First-principles data

Formula	Space group	Method	Average volume per atom [Å³ per atom]	experimental value
Ca3SeSiC2	Cmmm	SevenNet-l3i5 (machine-learned potential)	26.4	-
sodium tetraiodoaluminate (NaAlI4)	I-4	PET-OMAD-S+D3(BJ) (machine-learned potential)	38.8	NaAlI4 (Pnma): volume = 41.29 Å³/atom (diffraction)